First-principles data

Within PBEsol, spinel cadmium aluminate (-0.8% uniaxial deformation along [001]) is found to have a volume of 10.5 Å³/atom.
Within SevenNet-0 (machine-learned potential), rock-salt magnesium oxide (+0.8% isotropic strain within the (001) plane) is found to have a volume of 9.7 Å³/atom. In the lab, unstrained MgO (Fm-3m) shows a volume of 9.34 Å³/atom (300 K, diffraction).
Within PBE+U, Eu3Pd6Ge2 (Im-3m) is found to have a volume of 20.9 Å³/atom.
Within SevenNet-l3i5 (machine-learned potential), CrAuO2 (R-3m) (remark: not the ground state) is found to have a volume of 12.7 Å³/atom.
ZrTiNbN3 (Imm2) was studied in MACE-MPA-0 (machine-learned potential), where its volume equals 11.0 Å³/atom.
PbB2CGe (Ima2) (under an applied pressure of 6 GPa) was studied in MACE-MPA-0 (machine-learned potential), where its volume equals 14.3 Å³/atom.
Ti4H5 (P-42m) (+1.5% isotropic strain within the (001) plane) was studied in CHGNet 0.3.0 (machine-learned potential), where its volume equals 9.1 Å³/atom.
Within PET-MAD-S 1.6 (machine-learned potential), InGaP2 (Ima2) is found to have a volume of 22.9 Å³/atom.